Simulation summary

NiTe in R-3m
functional: r²SCAN+D3(BJ)
average volume per atom: 20.9 Å^3/atom
measured: NiTe (P63/mmc): volume 18.45 Å³/atom (diffraction)

ordered HfS1.25Te0.75 in Pm, -0.8% axial strain in the [100] direction
functional: r²SCAN+D3(BJ)
maximum first-shell Te–neighbour separation r_max: 2.893 angstrom
average Poisson strain: 0.150 %

W2Mo2SSe7 in P3m1
functional: HISS
computed E_gap: 0.93 eV

LaCuAl2Ga in I4mm, -1.5% biaxial strain in the (001) plane
functional: DFT (r2SCAN)
computed E_gap: 0.00 eV

Ag2AsGaO4 in P-3m1
functional: DFT (PBEsol)
remark: doubtful
hole conductivity effective mass (directional harmonic mean): 2.636 mₑ

LaBiScAlO6 in R3
functional: HSE03
computed E_gap: 3.82 eV

CaAuSi in P4/nmm
functional: DFT (PBEsol)
lowest optical phonon frequency at Γ (imaginary shown as negative): 56.14 cm⁻¹
phonon resistivity ρph perpendicular to c at T = 300 K: 39.16 micro-ohm cm
300 K lattice-scattering resistivity along c: 79.48 micro-ohm cm
e-ph coupling constant: 0.541
mean free path of electrons at 300 K: 3.856 nm

Ta3Mo2Co in P4/mmm
functional: PET-OMat-S (machine-learned potential)
arithmetic mean of the Voigt and Reuss shear moduli: 65.42 GPa
polycrystalline Young's modulus (Hill): 178.1 GPa
elastic modulus C11: 332.1 GPa
elastic modulus C12: 164.9 GPa
elastic modulus C13: 143.1 GPa
elastic modulus C33: 363.8 GPa

Rh2NiInB in P4/mmm
functional: hybrid DFT (HSE06)
remark: doubtful: it includes the strain energy of another functional's geometry
formation energy from the elements: -0.53 eV per atom

ordered IrAsSe0.75S0.25 in R3
functional: M06
computed E_gap: 3.19 eV

HfTe in P-6m2
functional: PET-OMat-S (machine-learned potential)
formation energy from the elements: -0.67 eV per atom

Ge3S2Se in Cmcm
functional: optB88-vdW
computed smallest direct gap: 0.441 eV

VCo3Al2 in P4/mmm
functional: PET-OMat-S (machine-learned potential)
ω_max(Γ) of the simulation cell: 367.9 cm⁻¹

PrCoSi in P4/nmm
functional: MS-B86bl
remark: doubtful: it includes the strain energy of another functional's geometry
formation energy from the elements: -0.61 eV per atom

ordered Hg0.5Zn0.5Se0.75Te0.25 in Cm, biaxial ε∥ = +2.4%, (001) plane
functional: DFT (PBEsol)
computed E_gap: 0.00 eV

Sn4AsI3Br2 in C2/m
functional: hybrid DFT (HSE06)
ω_max(Γ) of the simulation cell: 162.3 cm⁻¹
enthalpy of mixing ΔH_mix from the C2/m end members Sn4AsI5 and Sn4AsBr5: 0.417 meV atom⁻¹

Mn2OsSn in F-43m
functional: DFT (r2SCAN)
remark: doubtful
lowest optical phonon frequency at Γ (imaginary shown as negative): 128.3 cm⁻¹

SrCaPt3Zn in R3m, +0.75% axial strain in the [1-100] direction
functional: DFT (PBEsol)
density of states within about 0.2 eV of the Fermi energy: 0.287 states/eV per atom
E(ε) − E(0): 0.558 meV atom⁻¹
σ (uniaxial, tension positive): 1.257 GPa

TiTa2Mo6 in P-31m
functional: hybrid DFT (HSE06)
computed E_gap: 0.00 eV

BaSrAuGe in R3m, fixed BaSrCuGe cell
functional: DFT (r2SCAN)
intrinsic resistivity at 300 K: 47.6 micro-ohm cm

Na3Sr3AsSb2 in P-62m
functional: hybrid DFT (HSE06)
remark: without LO-TO splitting
highest phonon wavenumber at q = 0 (without LO–TO splitting): 202 cm⁻¹

Li2LaAlO4 in I-42m
functional: DFT (PBEsol)
static dielectric constant ε0: 14.3

ordered BaMgAl2.5Ga0.5 in C222
functional: r²SCAN+D3(BJ)-ATM
average volume per atom: 24.6 Å^3/atom

La6N4SO in C2/m
functional: DFT (r2SCAN)
average O-site bond length (6 nearest neighbors): 2.758 angstrom

LaTaNbCu2 in I-4m2
functional: DFT-LDA
density of states within about 0.2 eV of the Fermi energy: 1.298 states/eV per atom

ordered Mg0.2Hg0.2Zn0.6S0.6Te0.4 in Cm
functional: vdW-DF-cx
remark: doubtful: it includes the strain energy of another functional's geometry
formation energy from the elements: -0.63 eV per atom

ordered Mg0.4Hg0.2Cd0.4S in I-4m2, at 1.5 gigapascals
functional: r²SCAN+rVV10
average volume per atom: 23.6 Å^3/atom

Ta2NbIr in P4_2/mmc
functional: DFT (PBEsol)
formation energy from the elements: -0.46 eV per atom

HfRu4Pt in F-43m
functional: hybrid DFT (HSE06)
average volume per atom: 15.2 Å^3/atom

Ba2MgAl7 in P-4m2
functional: hybrid DFT (HSE06)
average volume per atom: 24.2 Å^3/atom

AuAlS2 in I-42d
functional: DFT (PBEsol)
average electron effective mass: 0.14 mₑ

Nb3Pd in Pm-3n
functional: DFT (r2SCAN)
average volume per atom: 17.3 Å^3/atom